ZrN (space group P6₃/mmc), [112̄0] axis strained uniaxially by +1.5% by LDA (remark: doubtful) -> average v_F 4.726 10⁵ m/s
Ni₃Fe (space group Pmmn), (001)-plane biaxial strain: +1% by PBE -> net spin moment 1.16 Bohr magnetons per atom [measured: unstrained Fe0.25Ni0.75 (Pm-3m): saturation moment per atom 1.22 μB (single crystal, 300 K, atomically ordered, volume magnetization)]
half-Heusler ThNiSn by AM05 -> polycrystalline shear modulus in the Voigt-Reuss-Hill approximation 52.77 GPa, modulus of elasticity (Hill average) 136.2 GPa, single-crystal elastic constant C11 233.1 GPa, single-crystal elastic constant C12 46.04 GPa, single-crystal elastic constant C44 35.26 GPa
Mg₂TlAlCl₈ (space group Cmmm), at a pressure of 2 GPa by HSE06@PBE -> theoretical smallest direct gap 3.657 eV
IrSi (space group Pm3̄m), at a pressure of 1.5 GPa by PBE -> volume 13.5 Å^3/atom [measured: IrSi (Pnma) at ambient pressure: volume 13.99 Å³/atom (diffraction)]
InPS₂Te₂ (space group C2) by GW (G0W0@PBE) -> theoretical smallest direct gap 0.937 eV
CuAu-ordered In₀.₅Ga₀.₅Sb by RPBE -> formation energy -0.16 eV atom⁻¹
InAl2P3 (space group P3m1), on the lattice of InAl2As3 by PBEsol -> polycrystalline shear modulus in the Voigt-Reuss-Hill approximation 38.24 GPa, modulus of elasticity (Hill average) 90.52 GPa, single-crystal elastic constant C11 103.4 GPa, single-crystal elastic constant C12 22.76 GPa, single-crystal elastic constant C13 16.18 GPa
In2GaAlSb4 (space group Cm) by PBE+D3 (remark: doubtful) -> polycrystalline shear modulus in the Voigt-Reuss-Hill approximation 23.05 GPa, modulus of elasticity (Hill average) 59.25 GPa, Poisson's ratio (Voigt–Reuss–Hill average) 0.285, hardness (Vickers, empirical estimate) 3.481 GPa, polycrystalline longitudinal sound velocity 3.857 km/s, speed of sound (shear waves, polycrystal) 2.115 km/s
FePtNi₂ (space group Pmma) by RPBE (remark: doubtful: it includes the strain energy of another functional's geometry) -> formation energy -0.14 eV atom⁻¹
CuGaSi2O6 (space group C2/c) by HSE06 -> theoretical band gap E_g 3.75 eV
Fe₅Co₆Pt₂Ni (space group P4mm) by PET-OMat-S (machine-learned potential) (remark: without LO-TO splitting) -> highest-frequency Γ mode without LO–TO splitting 279 cm⁻¹
GaB₂PAs₂ (space group P3m1) by r2SCAN -> volume 15.8 Å^3/atom
TaPtS4, sheet by r2SCAN -> mean density of states in a window of roughly ±0.2 eV centred on E_F 0.538 states/eV per atom
CsNa₂ (space group P6₃/mmc) by PW91 -> volume 54.0 Å^3/atom
TaNbCN (space group P3m1), [0001] axis strained uniaxially by +0.75% by PBEsol -> mean density of states in a window of roughly ±0.2 eV centred on E_F 0.589 states/eV per atom, average v_F 3.788 10⁵ m/s, E(ε) − E(0) 0.513 meV/atom, tension-positive uniaxial stress 1.960 GPa